Simulation summary

DFT (PBEsol) predicts that InSbO4 (space group Cmmm) has a bulk modulus of 175 GPa.
DFT (r2SCAN) gives Nb$_{2}$V$_{3}$Mo (space group R$\bar{3}$m, No. 166) (under biaxial strain of -3% in the (0001) plane) a strain normal to the (0001) plane of 3.273 %.
HISS predicts that Nb3W6Ta2Mo (space group Immm) (at 3 GPa) has a theoretical band gap of 0.00 eV.
hybrid DFT (HSE06) gives Li$_{2}$SnGeS$_{4}$ (space group Cm, No. 8) (under biaxial strain of -1% in the (100) plane) a theoretical band gap of 2.72 eV.
PET-OMat-S (machine-learned potential) predicts that V5RuSi2 (space group P-4m2) has a volume of 13.0 Å³ per atom.
PBEsol+U predicts that Ca$_{3}$BeN$_{2}$O (space group P4/mmm, No. 123) has a volume of 14.0 Å³ per atom.
hybrid DFT (HSE06) gives AgAlS$_{2}$ (space group R3m, No. 160) a theoretical smallest direct gap of 2.824 eV, a hole mass (harmonic mean over directions) of 0.614 m_e and a median energy of the optical transitions of 7.133 eV. Measurements on AgAlS2 (I-42d) find a band gap of 3.13 eV (single crystal, room-temperature gap).
HISS gives FeBr$_{3}$ (space group R$\bar{3}$, No. 148) (at a pressure of 2 GPa) a net magnetic moment of 0.00 μB per atom.
SCAN+rVV10 predicts that MoV$_{3}$S$_{4}$Se$_{4}$ (space group P3m1, No. 156) has a theoretical band gap of 0.00 eV.
PET-OMat-S (machine-learned potential) predicts that RhAgIr$_{6}$ (space group P4/mmm, No. 123) has an elastic constant C44 of 150.3 GPa, a Poisson's ratio (Hill average) of 0.295, a longitudinal speed of sound in a polycrystal of 4.940 km/s, a transverse speed of sound in a polycrystal of 2.665 km/s and an elastic Debye temperature of 361.0 K.
PET-OMat-S (machine-learned potential) gives Mg$_{2}$Sc$_{2}$Mn (space group I4/mmm, No. 139) an elastic constant C44 of 43.20 GPa, a Poisson's ratio (Hill average) of 0.263, a longitudinal speed of sound in a polycrystal of 5.167 km/s, a transverse speed of sound in a polycrystal of 2.930 km/s and an elastic Debye temperature of 354.3 K.
HSE06@PBE gives BaPbSn$_{2}$O$_{6}$ (space group Amm2, No. 38) (under biaxial strain of +1% in the (001) plane) a theoretical band gap of 2.18 eV.
hybrid DFT (HSE06) predicts that Pb$_{2}$Sn$_{4}$Se$_{5}$Te (space group P3m1, No. 156) (remark: doubtful: it includes the strain energy of another functional's geometry) has a formation energy of -0.44 eV per atom.
DFT (PBEsol) gives Co6NbSi4 (space group P-6m2) a formation energy of -0.59 eV per atom.
DFT (PBEsol) predicts that BiTlF$_{6}$ (space group Fm$\bar{3}$m, No. 225) (uniaxially strained by +2.4% along [001], zero transverse strain) has a hole mass (harmonic mean over directions) of 0.731 m_e, an energy relative to the unstrained cell of 6.023 meV/atom and a uniaxial stress, positive in tension of 3.865 GPa.
hybrid DFT (HSE06) predicts that TiNiGe (space group P$\bar{6}$m2, No. 187) has an elastic constant C13 of 108.1 GPa, an elastic constant C33 of 226.0 GPa, an elastic constant C44 of 78.00 GPa, a Poisson's ratio (Hill average) of 0.290, a longitudinal speed of sound in a polycrystal of 6.230 km/s and a transverse speed of sound in a polycrystal of 3.388 km/s.
DFT (r2SCAN) gives V$_{3}$Al (space group Cmcm, No. 63) a lattice constant a of 5.848 Å, a lattice constant b of 8.786 Å, a lattice constant c of 4.264 Å, a density of 5.450 g/cm³ and a mean distance to the nearest neighbour of 2.569 Å.
HSE03+SOC gives C$_{16}$H$_{8}$F$_{4}$I$_{2}$N$_{2}$O$_{2}$ (space group P$\bar{1}$, No. 2) a theoretical band gap of 2.58 eV.
DFT (PBEsol) predicts that Tl$_{3}$AsS$_{3}$ (space group R3m, No. 160) (under biaxial strain of -1.6% in the (0001) plane) has an energy relative to the unstrained cell of 1.580 meV/atom and a mean in-plane stress, positive in tension of -0.608 GPa.
DFT (PBEsol) predicts that CdHg$_{4}$Se$_{2}$Te$_{3}$ (space group C2/m, No. 12) (at a pressure of 6 GPa) has a density of states within about 0.2 eV of the Fermi level of 0.461 states/eV per atom.
DFT (r2SCAN) gives Sc2CrAuC (space group Cmmm) (spins up-up-down) (remark: doubtful) a volume of 16.1 Å³ per atom.
DFT (PBEsol) predicts that Sr$_{2}$Au$_{3}$ZnGa$_{4}$ (space group P$\bar{4}$m2, No. 115) has a formation energy of -0.56 eV per atom.
DFT (r2SCAN) predicts that Mo$_{3}$Co$_{2}$Cu$_{3}$ (space group P$\bar{6}$2m, No. 189) has a volume of 13.2 Å³ per atom.
PET-MAD-S 1.6 (machine-learned potential) predicts that Li$_{2}$Ba$_{2}$SbBi (space group P$\bar{6}$m2, No. 187) (under +3% shear between [0001] and [11$\bar{2}$0]) has an energy relative to the unstrained cell of 2.169 meV/atom and a shear stress of 0.716 GPa.